DFT results

formula	symmetry	case	measured	theory	remark	result
ordered Si0.5Ge0.5	Iba2, no. 45	-	Si0.5Ge0.5 (alloy, amorphous): optical gap 1.45 eV (film, hydrogenated a-Si,Ge:H, about 50 at.% Ge, glow discharge, Tauc plot)	DFT-LDA	-	calculated band gap 0.0 eV
Co2PdNi3As3 (cobalt palladium nickel arsenide)	Amm2, no. 38	-	-	r²SCAN	-	formation energy -0.2 eV per atom
ordered Mg0.5Zn0.5O	P-3m1, no. 164	P = 5 GPa	-	SCAN+rVV10	-	volume 9 Å³ per atom
GaAl3B2As6	P3m1	-	-	r²SCAN	-	lattice constant a 3.814 Å; lattice constant c 18.85 Å; density 4.349 g/cm³; mean distance to the nearest neighbour 2.271 Å
Al1 As2 Ga5 Sb4	P3m1, no. 156	-	-	GGA-PBEsol	-	elastic constant C44 28.40 GPa; Poisson's ratio (Hill average) 0.262; Vickers hardness (empirical estimate) 4.779 GPa; longitudinal speed of sound in a polycrystal 4.323 km/s; transverse speed of sound in a polycrystal 2.456 km/s; elastic Debye temperature 272.0 K
Cl2 F1 Rb1	P4/mmm, no. 123	-	-	PET-MAD-S 1.6 (machine-learned potential)	-	formation energy -1.6 eV per atom
Pb4 Se3 Sn1 Te2	R3m, no. 160	-	-	GGA-PBEsol	without LO-TO splitting	highest zone-center phonon 143 cm⁻¹
Br4 Cl2 Cs1 Sb1 Zn1	C2, no. 5	-	-	r2SCAN+D3(BJ)	-	mean electronic relative permittivity 3.370; long-wavelength refractive index (mean over directions) 1.836
Al1 Bi1 Ga1 In2 P3	Cm, no. 8	-	-	r²SCAN	-	formation energy -0.3 eV per atom
ordered Sc0.5Al0.5N	R3m, no. 160	-	-	DFT-LDA	-	calculated band gap 3.0 eV
Ni5PdCu2	I4/mmm	-	-	WC	-	magnetic moment 0.4 μB per atom
intermetallic VAu	P4/nmm, no. 129	lattice parameters set to TiAu values	-	r²SCAN	-	mean distance to the nearest neighbour 2.756 Å; mean distance from the V site to its 14 nearest neighbours 2.961 Å
MgHfO3 (magnesium hafnium oxide)	C2/m, no. 12	-	-	r2SCAN+D3(BJ)	-	lowest optical phonon at the zone centre (negative if imaginary) 60.86 cm⁻¹; mean electronic relative permittivity 3.609; long-wavelength refractive index (mean over directions) 1.900
La2PdZnO6 (lanthanum palladium zinc oxide)	R-3, no. 148	-	-	GGA-PBEsol	without LO-TO splitting	highest zone-center phonon 624 cm⁻¹
ordered InAs0.5P0.5	Cm, no. 8	-	-	GGA-PBEsol	-	volume 27 Å³ per atom
AgScSnS4 (silver scandium tin sulfide)	Imma, no. 74	-	-	r²SCAN	-	lowest optical phonon at the zone centre (negative if imaginary) 61.65 cm⁻¹; mean lattice thermal conductivity at 300 K with a single isotope of each element 2.201 W/(m K)
ZnWO4 (zinc tungsten oxide)	P2/c, no. 13	+2.4% [001] uniaxial strain	unstrained ZnWO4 (P2/c): static permittivity 15 (microwave permittivity)	GGA-PBEsol	-	static dielectric constant 20
B1 Ca1 Ir2 P1	I4mm, no. 107	-	-	r2SCAN+rVV10	-	calculated band gap 0.0 eV
Sr3Ca2Bi2O2 (strontium calcium bismuth oxide)	P-4m2, no. 115	-	-	HSE	-	calculated band gap 1.2 eV
MgCd3S2Te2	Cm	-	-	r2SCAN50	-	calculated band gap 4.0 eV
intermetallic MnPt5	Cmmm, no. 65	ε_biax = -1% in the (010) plane	-	r²SCAN	-	magnetic moment 0.9 μB per atom
Ca4HgO5 (calcium mercury oxide)	I4/m, no. 87	-	-	mBEEF	-	volume 14 Å³ per atom
Cd4 Hg2 S4 Se1 Te1	P1, no. 1	ε_biax = +4.5% in the (001) plane	-	Stillinger-Weber (force field)	-	volume 28 Å³ per atom
MnWF6	R-3	-	-	DFT-LDA	doubtful: it includes the strain energy of another functional's geometry	formation energy -2.5 eV per atom